Simulation summary

AlGa₂SbAs₂ (#8); r²SCAN; hole effective mass (harmonic mean over directions): 0.137 mₑ
vysotskite (palladium sulfide), neutral Pd vacancy (V_{Pd}) (site 1 of 3), 32-atom simulation cell, Pd-rich chemical potentials; GGA-PBE; energy of formation: 2.23 eV
scandium gallium oxide ScGaO₃ (#62), (100) surface plane, thickness t = 5.4 Å; GGA-PBE; valence band maximum below the vacuum level: 5.86 eV
In₂CdSe₂S₂ (#5); MACE-MPA-0+D3(BJ) (machine-learned potential); Hill shear modulus: 15.89 GPa; Hill-averaged Young's modulus: 41.39 GPa; maximum zone-centre phonon frequency ω_max of the modelled cell: 300.2 cm-1; ΔH_mix relative to CdIn₂Se₄ (I-4) and CdIn₂S₄ (I-4): 4.600 meV atom⁻¹; Poisson's ratio (Hill): 0.303; vL (polycrystal): 3.370 km s⁻¹
tantalum vanadium silicide Ta₂VSi₆ (#21), (001) surface plane, thickness t = 6.5 Å; GGA-PBE; mean nearest-neighbour distance: 2.556 angstrom; film thickness (nucleus to nucleus): 4.423 angstrom; separation of the closest pair of atoms: 2.543 angstrom
Li4Br3Cl (Pm-3m); DFT-LDA; bulk modulus: 35 GPa
B1 gallium nitride; SevenNet-l3i5 (machine-learned potential); volume per atom: 9.8 Å^3/atom; vs expt.: GaN (P63mc): volume = 11.52 Å³/atom (diffraction)
GaIn₂P₂As (#8); GGA-PBE (remark: doubtful: the gap is so narrow that the bands may be inverted); effective mass of electrons: 0.02 mₑ